[r²SCAN] Ni13Zn3 [Amm2]: computed band gap = 0.00 eV
[r²SCAN] KZnGaF6 [P312]: computed band gap = 5.82 eV
[HSE] ZnMoTeO6 [P21212]: computed band gap = 4.13 eV
[r2SCAN+rVV10] Bi3Se2Br [Cmmm]: computed band gap = 0.00 eV
[an optimally tuned hybrid with spin-orbit coupling] AgCdInS3 [P21]: computed band gap = 2.11 eV
[an optimally tuned hybrid with spin-orbit coupling] YTa3O9 [P21]: computed band gap = 5.42 eV
[DD-r2SCANH] perovskite SmScO3 (remark: 4f levels left out): computed band gap = 7.13 eV; vs observed: SmScO3 (Pnma): band gap 5.55 eV (film, ellipsometry)
[HSE] Na12Co4NbO4(CO3)4(PO4)3 [P1]: computed band gap = 4.80 eV
[r²SCAN] CdIn4As4Se [R3m]: computed band gap = 0.09 eV
[an optimally tuned hybrid with spin-orbit coupling] AgCd2InS4 [Cm]: computed band gap = 1.63 eV
[HSE] scheelite-type NaTcO4 [I41/a]: computed band gap = 4.10 eV
[PBE0] BaLa2F8 [P-1], NSP calculation: computed band gap = 10.21 eV